Calculated properties

1. tetragonal PbSeSnTe in P4/mmm, -3% uniaxial deformation along [001]: PET-OMAD-S (machine-learned potential) elastic strain energy 11.85 meV/atom, σ$_{uniaxial}$ (tensile > 0) -4.501 GPa
2. orthorhombic ordered Mg$_{0.25}$Zn$_{0.75}$O in Amm2, -1% uniaxial deformation along [100]: PBEsol length of lattice vector a 3.231 angstrom, cell parameter along the b axis 7.835 angstrom, c-axis length 7.826 angstrom, mass per unit volume 4.769 g/cm^3, nearest-neighbor distance averaged over all atoms 1.942 angstrom, minimum distance from Zn to its nearest neighbors 1.938 angstrom
3. tetragonal ordered FeS$_{0.25}$Te$_{0.75}$ in P4mm: PW91 net magnetic moment μ 0.56 μB per atom
4. rhombohedral CSiTaW in R3m: MACE-MPA-0 (machine-learned potential) E$_{form}$ -0.17 eV per atom
5. KNaBi2Hf4O12 in Pmm2, +1% biaxial strain in the (100) plane, other dimensions held: PBEsol (remark: doubtful) elastic strain energy 2.578 meV/atom
6. GaIn$_{2}$Se$_{3}$, nanosheet: PBE CBM depth below vacuum 4.12 eV
7. orthorhombic ordered Cd$_{0.5}$Zn$_{0.5}$S$_{0.5}$Se$_{0.5}$ in Pmc2$_{1}$, uniaxial [010] strain of +2.4%, laterally clamped: PBEsol (remark: doubtful) average electronic part of the relative permittivity 7.052, polarization-averaged long-wavelength refractive index 2.655
8. orthorhombic CGeSnTa in Pmm2, 5 GPa: PBE length of lattice vector a 3.228 angstrom, cell parameter along the b axis 3.711 angstrom, c-axis length 6.360 angstrom, mass per unit volume 8.376 g/cm^3, nearest-neighbor distance averaged over all atoms 2.232 angstrom, minimum distance from Ta to its nearest neighbors 2.061 angstrom
9. hexagonal BN, +3% uniaxial deformation along [0001]: LDA m$_{e}$* 0.55 m_0
10. rhombohedral MoN$_{3}$TaW in R3, +4.5% biaxial strain parallel to (0001): PET-MAD-S 1.6 (machine-learned potential) volume per atom 11.0 Å³/atom
11. S in P3221, +3% uniaxial strain along [1-100], other dimensions held: PBE+D3(BJ) lowest zone-center optical phonon frequency (negative if imaginary) 124.9 cm-1
12. orthorhombic AuIn$_{4}$ in Ccce, -0.75% biaxial strain parallel to (001): MACE-MPA-0 (machine-learned potential) volume per atom 25.5 Å³/atom
13. trigonal Al$_{6}$As$_{2}$PSb$_{3}$ in P3m1: PET-OMat-S (machine-learned potential) (remark: without LO-TO splitting) maximum zone-center phonon frequency (no LO-TO splitting) 418 cm-1
14. Zr2FeIr5B2 in P4/mbm: PBE largest local magnetic moment (spin contribution) 2.970 μB
15. Ta6AlSiC4 in P-6m2: MACE-MPA-0 (machine-learned potential) G$_{VRH}$ 142.9 GPa, VRH Young's modulus 363.3 GPa, elastic constant C$_{11}$ 448.4 GPa, elastic constant C$_{12}$ 164.2 GPa, elastic constant C$_{13}$ 192.8 GPa, elastic constant C$_{33}$ 385.3 GPa
16. HfSi2O6 in C2: PBEsol avg. NN distance at the Si site (4 neighbors) 1.630 angstrom
17. tetragonal InLu$_{3}$N$_{4}$ in I4/mmm: PET-OMAD-S (machine-learned potential) lowest zone-center optical phonon frequency (negative if imaginary) 111.6 cm-1
18. SSeSn, nanosheet: HSE06@PBE (remark: doubtful) E$_{vac}$ − E$_{VBM}$ 6.77 eV
19. TiMn2 in P63/mmc: PBEsol DOS within ~0.4 eV of E$_{F}$ 1.323 states/eV per atom
20. cubic Mn$_{3}$Pt in Pm$\bar{3}$m: PBE (remark: not the ground state) mass per unit volume 12.33 g/cm^3, nearest-neighbor distance averaged over all atoms 2.578 angstrom, length of lattice vector a 3.646 angstrom, avg. NN distance at the Mn site (12 neighbors) 2.578 angstrom; vs expt.: a = 3.833 Å (293 K, X-ray powder diffraction)
21. AlBAsSb in R3m, at 1 GPa: RPBE DOS within ~0.2 eV of E$_{F}$ 0.337 states/eV per atom
22. trigonal AlGaInSb$_{3}$ in P3m1: PBE+D2 volume per atom 30.2 Å³/atom
23. InP, +2.4% biaxial strain in (110), no Poisson relaxation: PBE nearest-neighbor distance averaged over all atoms 2.607 angstrom, minimum distance from In to its nearest neighbors 2.607 angstrom, longest In bond length in the first coordination shell 2.626 angstrom
24. SnGeTe2 in Pmn21: rVV10 lowest zone-center optical phonon frequency (negative if imaginary) 15.14 cm-1
25. cubic CN$_{3}$Ti$_{4}$ in Pm$\bar{3}$m: TPSS DOS within ~0.2 eV of E$_{F}$ 0.360 states/eV per atom
26. Cs2SnI6 in Fm-3m: MACE-MPA-0 (machine-learned potential) (remark: without LO-TO splitting) maximum zone-center phonon frequency (no LO-TO splitting) 148 cm-1
27. ordered Hf$_{0.5}$Zr$_{0.25}$Ti$_{0.25}$S$_{2}$, nanosheet: rVV10 E$_{vac}$ − E$_{VBM}$ 6.40 eV
28. Ge5Si7 in Cm: PET-OMat-S (machine-learned potential) Debye characteristic temperature from elastic data 456.1 K
29. c-HfO$_{2}$: PBE (remark: without LO-TO splitting) maximum zone-center phonon frequency (no LO-TO splitting) 573 cm-1; vs expt.: HfO2 (P21/c): highest zone-centre phonon 773 cm⁻¹ (Raman scattering)
30. hexagonal ordered InGa$_{0.5}$Al$_{0.5}$S$_{3}$ in P$\bar{6}$m2, 1 GPa: vdW-DF-C09 computed electronic band gap 0.15 eV
31. ordered VS0.5Se0.5Te in No. 156, using the Mo2SSeTe2 cell parameters: PBE+D3(BJ) DOS within ~0.2 eV of E$_{F}$ 0.685 states/eV per atom, near-E$_{F}$ spin polarization -39.23 %, largest local magnetic moment (spin contribution) 0.863 μB
32. Mg3CdO4 in Pm-3m, +2% biaxial strain in the (001) plane: PBE m$_{h}$* (harmonic average over directions) 0.619 m_0, elastic strain energy 5.919 meV/atom, average in-plane normal stress (+ tensile, − compressive) 4.273 GPa